DFT results

Within HSE06@PBE, the (10-10) face of Al5InN6 [P31m] (4.8 Å film) is found to have an IP of 6.45 eV.
Within HSE, the (110) surface of Lu2Si2O7 [C2/m] (15.9 Å film) is found to have an IP of 7.84 eV.
The (001) face of molybdomenite (lead selenite) (19.2 Å film) was studied in GGA-PBE (remark: doubtful: the cells may differ in a second way, such as a distortion that only some of them made, so their differences needn't come from the stated change), where its IP equals 5.76 eV.
A sheet of InGaSeTe [P3m1] (3 layers) was studied in DFT-LDA, where its IP equals 5.09 eV.
The (110) face of pyrite-type zinc diselenide (8.8 Å film) was studied in PBE+D3(BJ), where its IP equals 5.15 eV.
The (001) face of β-TaNO (5.1 Å film) was studied in DFT-LDA, where its IP equals 7.16 eV.
Within HSE, the (110) surface of rock-salt NaCl [Fm-3m] (11.9 Å film) is found to have an IP of 7.18 eV. In experiments on NaCl (Fm-3m), the ionisation energy is 8.54 eV (photoelectric threshold).
A 2D slab of alpha-germanium selenide [Pnma] (2 layers) was studied in rev-vdW-DF2, where its IP equals 4.73 eV. In experiments on GeSe (orthorhombic (GeS-type, Pnma)), the ionisation energy is 5.47 eV (photoemission).